| Formula | Space group | Case | Method | Theoretical electronic band gap [eV] | expt. |
|---|---|---|---|---|---|
| Zn$_4$S$_3$O | P$\bar{4}$3m | - | DFT (PBE) | 1.1 | - |
| akimotoite (MgSiO3) | R-3 | -1% biaxial strain in the (0001) plane | HSE06 hybrid DFT | 7.8 | unstrained MgSiO3 (enstatite, Pbca): band gap 8.8 eV (300 K, normal-incidence specular reflectance) |
| Li$_6$PAs | P4/mmm | - | DFT-LDA | 0.0 | - |
| Sc$_3$Al$_2$InN$_6$ | C2/m | (001) in-plane biaxial strain of -1.5% | PBE0 | 2.6 | - |
| IrPdSi$_2$ | Pmn2$_1$ | (001) in-plane biaxial strain of -1.5% | DFT (PBEsol) | 0.0 | - |
| cubic perovskite KNiF$_3$ | - | (001) in-plane biaxial strain of -1.5% | HSE06 hybrid DFT | 6.2 | unstrained KNiF3 (cubic perovskite, Pm-3m): band gap 6.2 eV (approximate value) |
| In$_2$SbAs | F$\bar{4}$3m | - | HSE06 hybrid DFT | 0.0 | InAs0.50Sb0.50 (alloy, zinc blende, F-43m): band gap 0.11 eV (film, 5 K, magneto-infrared transmission) |
| TiWO$_5$ | Pm | - | r²SCANh | 2.4 | - |
| GaB$_3$N$_3$As | Cm | pressure: 2 GPa | r2SCAN meta-GGA | 0.6 | - |
| CdCl$_2$ | R$\bar{3}$m | +2% biaxial strain parallel to (0001), zero out-of-plane strain | HSE06@PBE | 4.6 | unstrained CdCl2 (R-3m): band gap 6.4 eV (single crystal, near-normal-incidence reflectance) |
| alpha-quartz SiO2 | P3221 | - | DFT (PBEsol) | 5.7 | band gap 9.0 eV (quartz, approximate) |
| γ-InSe | R3m | uniaxial [0001] strain of +3% | optB88-vdW | 0.3 | unstrained InSe (γ, R3m): band gap 1.26 eV (single crystal, 300 K, direct) |
| Zr$_3$Si$_3$N$_8$ | C2 | pressure: 8 GPa | HSE06@PBE | 2.8 | - |
| HfTiGe2O8 | Pm | - | GLLB-SC | 6.0 | - |
| BaGa$_2$SnO$_6$ | R32 | - | r²SCAN+rVV10 | 0.4 | - |
| L12 Ti$_3$Al | Pm$\bar{3}$m | - | RPBE | 0.0 | Ti3Al (P63/mmc): band gap 0 eV (metallic, no gap) |